{"compound": "Zn2GeSiAs4", "space_group": "P2221", "method": "r2SCAN+rVV10, averaged at 300 K", "mean hole mass [mₑ]": 0.33}
{"compound": "Rh-Hg compound RhHg2", "space_group": "P4/mmm", "method": "PBE", "volume [Å³/atom]": 22.0, "measured": "volume = 20.70 Å³/atom (diffraction)"}